Na4AuI2Cl (P2/m) by PBEsol+D3 -> volume 26.7 Å³ per atom
CFO3Rb2Tl (P2_1/m) by PBEsol -> volume 18.7 Å³ per atom
NbRh2 (Cmmm) by PBEsol -> volume 14.7 Å³ per atom
Ag5FH4 (R-3m) by r2SCAN -> volume 11.2 Å³ per atom
Pb3ZnSe4 (P4/mmm) by r2SCAN+SOC -> volume 27.3 Å³ per atom
Ag2Al2La (I4/mmm) by HSE06 -> volume 21.6 Å³ per atom
AlLaNiZn (R3m) by PBEsol -> volume 19.4 Å³ per atom
AlBi4Ga6P3 (R3m) by PBEsol -> volume 26.5 Å³ per atom
Mo2N (Pnnm) by r2SCAN -> volume 12.1 Å³ per atom [experiment: Mo2N (I41/amd): volume = 11.76 Å³/atom (diffraction)]
NbRuTa (Fmm2) by r2SCAN+D3(BJ)+SOC -> volume 16.3 Å³ per atom
Br2Cl6I3Sb (P-1), at a pressure of 6 GPa by HSE06+D3(BJ) -> volume 24.6 Å³ per atom
Br2F4GeRb2 (I4/mmm) by HSE06 -> volume 25.9 Å³ per atom
β-InSe (P63/mmc), -1% uniaxial strain along [1-100] by LDA -> volume 27.7 Å³ per atom
CsCl-type RuV, +1.5% [111] uniaxial strain by PET-OMAD-S (machine-learned potential) -> volume 13.2 Å³ per atom [experiment: unstrained RuV (Pm-3m): volume = 13.37 Å³/atom (diffraction)]
AsInSn (F-43m) by PBEsol+D3(BJ) -> volume 26.8 Å³ per atom
In3Al2P4Sb (Imm2), -1.6% uniaxial strain along [100] by SevenNet-0 (machine-learned potential) -> volume 25.6 Å³ per atom
TaW (Cmmm) by BLYP -> volume 17.6 Å³ per atom
B5N4Sb (I-4) by PET-OMAD-S (machine-learned potential) -> volume 7.9 Å³ per atom
CuRuScZr (Imm2) by r2SCAN -> volume 17.0 Å³ per atom
Ba2CN2Br2 (C2/m), -1.5% biaxial strain in the (001) plane by r2SCAN+D4 -> volume 26.4 Å³ per atom
AlIn2PSb2 (Imm2) by SG4 -> volume 29.2 Å³ per atom
BrC2N2Rb (C2/m) by PBEsol -> volume 28.5 Å³ per atom
Ga7P3Bi2Sb2 (R3m) by r2SCAN -> volume 25.8 Å³ per atom
HgPb4S5 (R-3m) by PBE0 -> volume 25.3 Å³ per atom
AlInPSb (Pmm2) by r2SCAN -> volume 27.3 Å³ per atom
AlMnSn (Pnma) by PET-OMat-S (machine-learned potential) -> volume 15.8 Å³ per atom
OPb4S7 (P1) by r2SCAN -> volume 25.5 Å³ per atom
GeSnTe2 (Pm) by PBEsol -> volume 29.0 Å³ per atom
NiTiZr (P4/nmm) by HSE03 -> volume 16.4 Å³ per atom
Br4FrK3 (Cmmm) by B1WC -> volume 39.3 Å³ per atom
C2PSiV4 (P-6m2) by PBEsol -> volume 10.9 Å³ per atom
Ca2La4NPSn2 (I4/mmm) by SevenNet-l3i5 (machine-learned potential) -> volume 29.3 Å³ per atom